| Compound | Symmetry | System | Method | Atomic volume [Å^3/atom] | observed |
|---|---|---|---|---|---|
| BaGaSi | P-6m2 | - | r²SCAN+rVV10 | 26.4 | - |
| Pb2(BF4)F3 | Cm | - | r²SCAN+rVV10 | 14.6 | - |
| LaRu | Pm-3m | no spin | DFT-PBE | 22.6 | - |
| La2SeS2 | Pnma | - | DFT-r2SCAN | 26.2 | - |
| TiMoRu2P2 | P21/m | - | DFT-PBEsol | 13.4 | - |
| BaLu2Te4 | Pnma | - | r²SCAN+rVV10 | 33.9 | volume = 33.78 Å³/atom (293 K, diffraction) |
| CaAcAgSi2 | Cmcm | - | DFT-r2SCAN | 24.8 | - |
| Ho2Mo2C3 | C2/m | - | DFT-r2SCAN | 14.6 | volume = 14.50 Å³/atom (diffraction) |
| bct Pa | - | - | DFT-r2SCAN | 24.5 | volume = 24.94 Å³/atom (diffraction) |
| ThCoP | I41md | - | DFT-r2SCAN | 18.0 | - |
| NiRhIr2 | P4/nmm | - | DFT-r2SCAN | 13.3 | - |
| DyCo2B2 | I4/mmm | - | DFT-r2SCAN | 11.7 | - |
| Rh5AuBe4 | P4/mmm | - | DFT-r2SCAN | 11.6 | - |
| BeZr6Cl12 | R-3 | - | r²SCAN+rVV10 | 23.2 | - |
| BaCN2 | R-3m | - | r²SCAN+rVV10 | 20.2 | - |
| SbPO4 | C2/c | - | DFT-r2SCAN | 12.0 | - |
| Cs7BiTe | Amm2 | - | r²SCAN+rVV10 | 64.1 | - |
| ZnPtF6 | R-3 | - | DFT-r2SCAN | 12.3 | volume = 12.37 Å³/atom (diffraction) |
| Ti3Hg4C2 | R-3m | - | DFT-r2SCAN | 16.3 | - |
| δ-MoN | P6_3mc | - | DFT-r2SCAN | 10.0 | volume = 10.01 Å³/atom (diffraction) |
| PbSnTe2 | P4/nmm | - | r²SCAN+rVV10 | 33.0 | - |
| MnFeCo4Ge2 | Amm2 | - | DFT-r2SCAN | 11.6 | - |
| CsCaAs | P4/nmm | - | r²SCAN+rVV10 | 36.3 | - |
| TiGe3O8 | P-4m2 | - | r²SCAN+rVV10 | 12.1 | - |
| NbAs | I4_1md | - | DFT-r2SCAN | 17.6 | volume = 17.39 Å³/atom (diffraction) |
| KAlSi | P4/nmm | - | DFT-PBE | 25.5 | - |
| LaNiGa2 | Cmmm | - | DFT-r2SCAN | 19.7 | - |
| MoS3 | P2_1/m | no spin | r²SCAN+rVV10 | 19.6 | - |
| antifluorite Rh2P | - | - | r²SCAN+rVV10 | 13.8 | volume = 13.85 Å³/atom (diffraction) |
| alpha-GdB3O6 | - | - | DFT-r2SCAN | 9.8 | volume = 9.81 Å³/atom (diffraction) |
| SbAsO4 | P2_1/m | - | DFT-r2SCAN | 15.3 | volume = 14.65 Å³/atom (diffraction) |
| Cs2Na3InO4 | Ibam | - | DFT-r2SCAN | 19.7 | - |